3C-SiC (F$\bar{4}$3m, cubic) was studied in DFT (PBEsol) (remark: doubtful: it includes the strain energy of another functional's geometry), where its E$_{form}$ equals -0.3 eV/atom. Measurements on SiC (F-43m) find a formation enthalpy of -65.3 kJ/mol, or -0.338 eV/atom (cubic, beta, 298.15 K). Within revTPSS, Co$_6$TaGeSi (P$\bar{6}$, hexagonal) (nonmagnetic calculation) (remark: doubtful: it includes the strain energy of another functional's geometry) is found to have a total energy with respect to the ferromagnetically initialised solution of 17.60 meV per Co atom. HfNb$_2$CN$_2$ (P3m1, trigonal) (+3% (0001) biaxial strain, out-of-plane dimension fixed) was studied in BLYP, where its density of states within about 0.2 eV of the Fermi energy equals 0.504 states/eV per atom, its E$_{strained}$ − E$_{unstrained}$ equals 35.26 meV per atom and its mean in-plane stress σ$_∥$ (positive = tensile) equals 15.01 GPa. Within PET-OMat-S (machine-learned potential), Si6CSn5 (Cm) (+1.2% uniaxial strain along [100]) is found to have a volume of 22 Å³ per atom. Within DFT (PBEsol), MgCdCu$_4$Si$_2$Se$_8$ (Pm, monoclinic) (+2% (001) biaxial strain) (remark: doubtful) is found to have a hole effective mass (harmonic mean over directions) of 0.256 m₀. HfZr$_3$Se$_8$ (Cmmm, orthorhombic) was studied in DFT (r2SCAN), where its calculated density equals 6.368 g cm⁻³, its avg. NN distance r$_{NN}$ equals 2.800 Å, its unit-cell edge length b equals 13.20 Å and its Se-site bond length averaged over the 4 nearest neighbours equals 2.847 Å. Within PW91, In$_2$Te$_5$ (I4/m, tetragonal) is found to have a lowest zone-centre optic mode frequency (negative when imaginary) of 45.89 cm-1. Within PET-OMat-S (machine-learned potential), In$_2$GaAs$_3$ (Imm2, orthorhombic) (shear strain of +2.25% between the [001] and [100] directions) is found to have a lowest zone-centre optic mode frequency (negative when imaginary) of 52.40 cm-1. Within DFT (PBEsol), HfZrC2 (P4/mmm) is found to have a calculated density of 9.760 g cm⁻³ and an avg. NN distance r$_{NN}$ of 2.320 Å. Within CHGNet 0.3.0 (machine-learned potential), AsTe (Fm$\bar{3}$m, cubic) (uniaxially strained by +2.4% along [111], zero transverse strain) is found to have an E$_{strained}$ − E$_{unstrained}$ of 3.991 meV per atom and a longitudinal stress in uniaxial tension (+) or compression (−) of 1.542 GPa. Within DFT (PBEsol), Fe$_3$CoPd$_4$Ni$_4$ (Pmm2, orthorhombic) (-0.8% (001) biaxial strain) is found to have a net spin moment of 1.2 Bohr magnetons per atom. Within DFT (r2SCAN), alpha-MnTe is found to have a net spin moment of 0.0 Bohr magnetons per atom. MnNiP (P-62m) (+0.8% biaxial strain in the (11-20) plane) was studied in DFT (PBEsol), where its a equals 5.806 Å, its cell length c equals 3.431 Å, its calculated density equals 7.248 g cm⁻³, its avg. NN distance r$_{NN}$ equals 2.231 Å, its minimum first-shell coordination distance d$_{min}$ of Mn equals 2.298 Å and its longest center-to-vertex distance in the Mn coordination polyhedron equals 2.664 Å. A sheet of GeSe (+1.5% biaxial strain in its plane) was studied in DFT (PBE), where its ionization potential equals 5.2 eV. Within DFT (PBEsol), BaLaCo$_2$O$_6$ (P4/mmm, tetragonal) (-2% (001) biaxial strain) is found to have a density of states within about 0.2 eV of the Fermi energy of 0.831 states/eV per atom, a spin polarisation near the Fermi level of -78.95 %, an E$_{strained}$ − E$_{unstrained}$ of 6.435 meV per atom and a mean in-plane stress σ$_∥$ (positive = tensile) of -4.119 GPa. Within DFT (PBE), VFe$_2$Sn (Ama2, orthorhombic) is found to have a D(E$_F$) of 0.792 states/eV per atom, a spin polarisation near the Fermi level of 27.63 % and a largest local magnetic moment (spin contribution) of 2.229 μ_B. Cu$_2$Se (Pn$\bar{3}$m, cubic) was studied in DFT (LDA), where its calculated density equals 5.181 g cm⁻³, its avg. NN distance r$_{NN}$ equals 2.205 Å, its a equals 5.093 Å and its Se-site bond length averaged over the 4 nearest neighbours equals 2.205 Å. As measured, Cu2Se (berzelianite, Fm-3m) has a density of 6.835 g/cm³ (X-ray). NaCuTiN$_2$ (P$\bar{4}$m2, tetragonal) was studied in PET-MAD-S 1.6 (machine-learned potential), where its C$_{11}$ equals 175.9 GPa, its C$_{12}$ equals 97.17 GPa, its C$_{13}$ equals 22.19 GPa, its C$_{33}$ equals 93.27 GPa and its C$_{44}$ equals -0.15 GPa. WMoO$_6$ (P4mm, tetragonal) was studied in TPSS, where its theoretical E$_{gap}$ equals 0.3 eV. Within hybrid DFT (HSE06), Sc$_2$MnS$_4$ (Fd$\bar{3}$m, cubic) (+1.6% [001] uniaxial strain) is found to have a largest local magnetic moment (spin contribution) of 4.464 μ_B. When unstrained Sc2MnS4 (cubic spinel, Fd-3m) is measured, the ordered moment is 5.27 μB (single crystal, for Mn, 1.38 K, single-crystal neutron diffraction refinement). InAlN$_2$ (I$\bar{4}$2d, tetragonal) was studied in DFT (PBE), where its E$_{form}$ equals -0.6 eV/atom. Within DFT (PBE), Al$_6$Ga$_2$P$_7$N (Cm, monoclinic) (shear strain of +4.5% between the [001] and [010] directions) is found to have a theoretical E$_g$^dir of 0.590 eV. Within r2SCAN+rVV10, CsNiI3 (P63/mmc) is found to have a net spin moment of 0.0 Bohr magnetons per atom. MnZnSe2 (P3m1) (-2.4% biaxial strain in the (11-20) plane) was studied in PBE0, where its theoretical E$_{gap}$ equals 2.3 eV. Within PBE+D3(BJ), Ga$_2$Se$_2$Te (R3m, rhombohedral) is found to have an E$_{form}$ of -0.3 eV/atom. Mg$_4$MnO$_5$ (R$\bar{3}$m, rhombohedral) (+1.6% [0001] uniaxial strain) was studied in MS2, where its net spin moment equals 0.5 Bohr magnetons per atom. TaReSSe$_3$ (P3m1, trigonal) was studied in PBE+D3(BJ), where its E$_{form}$ equals -0.6 eV/atom. NaHgSb (P6$_3$/mmc, hexagonal) was studied in DFT (PBEsol) (remark: without LO-TO splitting), where its highest-frequency Γ mode without LO–TO splitting equals 151 cm-1. Li$_2$InPb (Fm$\bar{3}$m, cubic) (+3% (001) biaxial strain) was studied in DFT (r2SCAN), where its E$_{strained}$ − E$_{unstrained}$ equals 4.397 meV per atom and its mean in-plane stress σ$_∥$ (positive = tensile) equals 1.054 GPa. Within DFT (r2SCAN), Ti3Ag (Pm-3m) (-2% biaxial strain in the (001) plane) is found to have a net spin moment of 0.0 Bohr magnetons per atom. Within DFT (r2SCAN), TaAs (I4$_1$md, tetragonal) is found to have a volume of 17 Å³ per atom. pyrite-type MgTe$_2$ (+3% (111) biaxial strain, out-of-plane dimension fixed) was studied in DFT (LDA), where its theoretical E$_g$^dir equals 1.069 eV.